Calculated properties

Q: What does r2SCAN meta-GGA give for CdBiSbTe (R3m) (on the lattice of CdInSbTe)?
A: The computed min. direct gap is 0.655 eV.

Task: estimate the r2SCAN meta-GGA result for Rh₂SnY (I4/mmm, No. 139) (shear strain of +4.5% between the [110] and [001] directions).
Answer: lowest optical-branch frequency at the BZ center (negative for an imaginary mode) 111.0 cm-1

Task: estimate the HSE06 hybrid DFT result for Ba₂LuO₆P (Fm3̄m, No. 225) ((001) in-plane biaxial strain of +0.8%).
Answer: computed min. direct gap 6.245 eV, energy relative to the unstrained structure 1.570 meV atom⁻¹ and ⟨σ_∥⟩ (tension positive) 2.472 GPa

Task: estimate the HSE06 hybrid DFT result for ordered MgSi₀.₅Ge₀.₅P₀.₅Sb₁.₅ (P1, No. 1).
Answer: formation energy per atom -0.2 eV atom⁻¹

Q: What does r2SCAN meta-GGA give for In6WO12 (R-3) (-3% biaxial strain in the (0001) plane)?
A: The lattice parameter a is 9.232 Å, the cell parameter along the c axis is 9.211 Å, the calculated density is 7.801 g cm⁻³, the mean nearest-neighbour distance is 1.990 Å, the distance from tungsten to the closest atom in its first coordination shell is 1.918 Å and the distance from tungsten to the furthest atom in its first coordination sphere is 1.918 Å.
As measured, unstrained In6WO12 (rhombohedral, R-3) has a = 9.48, c = 8.941 Å (powder, X-ray diffraction).

Q: What does r2SCAN+SOC give for S₆W₂Zr (C2/m, No. 12)?
A: The density of states N(E) averaged over approximately E_F ± 0.2 eV is 0.276 states/eV per atom.

Task: estimate the HSE06+D3(BJ) result for HfS₂SnTe₂ (P3m1, No. 156) ([112̄0] axis strained uniaxially by +2%).
Answer: computed energy band gap 0.0 eV

Task: estimate the HSE03 result for Li₂RbSb₂Sc (P3̄m1, No. 164).
Answer: computed min. direct gap 0.983 eV

Task: estimate the PET-OMAD-S (machine-learned potential) result for α-CdSO4 (Pmn21) (remark: without LO-TO splitting).
Answer: ω_max(Γ) 1107 cm-1

Task: estimate the HSE06 hybrid DFT result for ordered In₀.₅Ga₀.₅P₀.₂₅Sb₀.₂₅As₀.₅ (Pm, No. 6).
Answer: average volume per atom 26 A^3/atom

Task: estimate the DFT (PBEsol) result for GeTaTi (P6̄2m, No. 189).
Answer: C44 110.6 GPa, Poisson's ratio (Voigt–Reuss–Hill average) 0.292, aggregate compressional wave velocity V_P 5.352 km s⁻¹, aggregate shear-wave velocity V_S 2.899 km s⁻¹ and Debye temperature derived from elastic moduli 382.5 K

Task: estimate the SevenNet-0 (machine-learned potential) result for Cu₂Ta₃TiV₂ (Pmm2, No. 25).
Answer: average volume per atom 16 A^3/atom

Task: estimate the PET-OMAD-S (machine-learned potential) result for NbV₄Zr (F4̄3m, No. 216).
Answer: Voigt–Reuss–Hill shear modulus 11.09 GPa, E_Hill 32.44 GPa, C11 163.6 GPa, C12 138.6 GPa, C44 10.25 GPa and Poisson's ratio (Voigt–Reuss–Hill average) 0.463

Task: estimate the HSE06 hybrid DFT result for AuNbZr₂ (P4/mmm, No. 123).
Answer: average volume per atom 20 A^3/atom

Task: estimate the PET-MAD-S 1.6 (machine-learned potential) result for AsMoP (Cmc2₁, No. 36).
Answer: formation energy per atom -0.4 eV atom⁻¹

Q: What does DD-RSH-CAM give for 2H-SiC (P63mc) (-1.5% uniaxial strain along [0001])?
A: The computed min. direct gap is 5.194 eV.
In the lab, unstrained SiC (3C, F-43m) shows a smallest direct gap of 6.0 eV (298 K).

Q: What does DD-RSH-CAM give for Li₂O (Fm3̄m, No. 225) ([001] axis strained uniaxially by +1%)?
A: The computed energy band gap is 8.8 eV.
When unstrained Li2O (Fm-3m) is measured, the band gap is 8.0 eV.

Task: estimate the PET-OMat-S (machine-learned potential) result for MgAl8 (I4/mmm).
Answer: Voigt–Reuss–Hill shear modulus 21.79 GPa, E_Hill 59.26 GPa, C11 100.3 GPa, C12 57.43 GPa, C13 54.83 GPa and C33 98.72 GPa

Q: What does HSE06 hybrid DFT give for Hf3Ni6Zn2Ga (Immm)?
A: The computed energy band gap is 0.0 eV.

Q: What does DFT (PBEsol) give for RbK2H2F (I4/mmm) (+1.5% biaxial strain in the (001) plane, other dimensions held)?
A: The energy relative to the unstrained structure is 1.449 meV atom⁻¹ and the ⟨σ_∥⟩ (tension positive) is 0.676 GPa.

Q: What does DFT (PBEsol) give for AgBi₂O₆Ru (R3, No. 146)?
A: The net magnetization is 0.1 μB per atom.

Task: estimate the r2SCAN+D4 result for AgAlS₄Si (I4̄, No. 82) ((001) in-plane biaxial strain of +1%).
Answer: average volume per atom 22 A^3/atom

Q: What does SevenNet-0+D3(BJ) (machine-learned potential) give for Ga₂SSe₂ (Imm2, No. 44)?
A: The average volume per atom is 23 A^3/atom.

Task: estimate the HSE06 hybrid DFT result for C₃N₆Sc₂ (R3̄c, No. 167).
Answer: computed energy band gap 4.7 eV

Q: What does r2SCAN+D3(BJ) give for OS₂SbY (P4/nmm, No. 129) (cell parameters taken from BiSbOS₂)?
A: The computed min. direct gap is 0.174 eV.

Task: estimate the r2SCAN meta-GGA result for Nb₃W₅ (I4̄m2, No. 119).
Answer: bulk resistivity at room temperature 5 uOhm cm

Q: What does r2SCAN meta-GGA give for AlAs₃B₄N₂ (R3m, No. 160)?
A: The calculated density is 4.598 g cm⁻³, the mean nearest-neighbour distance is 1.807 Å, the lattice parameter a is 3.216 Å, the cell parameter along the c axis is 39.07 Å and the mean first-shell distance at the B site is 1.920 Å.

Q: What does DFT (PBEsol) give for Mo2N (P-31m)?
A: The average volume per atom is 12 A^3/atom.
Measurements on Mo2N (I41/amd) find a volume of 11.76 Å³/atom (diffraction).

Q: What does HSE06+D3(BJ) give for FeTaCSe2 (P3m1)?
A: The formation energy per atom is -0.3 eV atom⁻¹.

Q: What does DFT-LDA give for O₃PbZr (Cm, No. 8)?
A: The one-third of the trace of the high-frequency dielectric tensor is 6.115 and the mean long-wavelength refractive index is 2.473.
Measurements on O3PbZr (Pbam) find an electronic permittivity of 4.8 and a refractive index of 2.2 (at 589 nm, greatest principal value).

Task: estimate the TASK result for CaCdSi (F4̄3m, No. 216).
Answer: computed min. direct gap 1.710 eV

Task: estimate the AM05 result for BaNiRhP2 (I-4m2).
Answer: formation energy per atom -0.9 eV atom⁻¹